Calculated properties

[DFT (PBEsol)] FeCo3Si4 (space group R3, #146): volume per atom = 10.6 A^3/atom
[MACE-MPA-0+D3(BJ) (machine-learned potential)] 10H-lead(II) iodide (space group P3m1, #156): volume per atom = 42.5 A^3/atom [experiment: PbI2 (R-3m): volume = 41.84 Å³/atom (diffraction)]
[r2SCAN meta-GGA] ordered Sn0.25Si0.75 (space group P2/m, #10): volume per atom = 23.3 A^3/atom
[vdW-DF-C09] WMoS2Te2 (space group Cm, #8): volume per atom = 20.9 A^3/atom
[rVV10] zinc tungstate (space group C2/c, #15): volume per atom = 12.4 A^3/atom [experiment: ZnWO4 (P2/c): volume = 11.03 Å³/atom (diffraction)]
[r2SCAN meta-GGA] calcium carbide-II: volume per atom = 16.2 A^3/atom [experiment: CaC2 (P-1): volume = 16.32 Å³/atom (diffraction)]
[r2SCAN meta-GGA] orthorhombic silver indium sulfide: volume per atom = 24.7 A^3/atom [experiment: volume = 24.22 Å³/atom (diffraction)]
[revPBE] Li4TaBiNb2O12 (space group R3, #146): volume per atom = 11.5 A^3/atom